DFT results

Mg3Al2Si3N8 in Pm; SevenNet-l3i5 (machine-learned potential); formation energy per atom: -1.12 eV/atom
Al6Ga2P7N in Cm; PBEsol (remark: doubtful: it includes the strain energy of another functional's geometry); formation energy per atom: -0.55 eV/atom
Zr3Zn in P63/mmc; PBEsol; formation energy per atom: -0.11 eV/atom
Ge2Sc2Te5 in P-3m1; LDA; formation energy per atom: -0.71 eV/atom
SnGeSe2 in Pmc21; PET-OMat-S (machine-learned potential) (remark: doubtful: it includes the strain energy of another functional's geometry); formation energy per atom: -0.32 eV/atom
Mg4Ag3Au in Im-3m; PET-MAD-S 1.6 (machine-learned potential); formation energy per atom: -0.33 eV/atom
CsPbBrCl2 perovskite in P4/mmm; PBEsol; formation energy per atom: -1.50 eV/atom
La2YAlO6 in R-3; PBE; formation energy per atom: -3.31 eV/atom
Ga3PAs2 in Imm2; PBEsol; formation energy per atom: -0.34 eV/atom
lanthanum diantimonide (LaSb2) in Cmce; PET-OMat-S (machine-learned potential); formation energy per atom: -0.88 eV/atom [expt.: formation enthalpy -0.954 eV/atom (300 K, direct-reaction isoperibol calorimetry)]
Na4Li2CdBr8 in I4/mmm; PBE+D3(BJ) (remark: doubtful: it includes the strain energy of another functional's geometry); formation energy per atom: -1.61 eV/atom
PbCdTe2 in R-3m; PBEsol; formation energy per atom: -0.30 eV/atom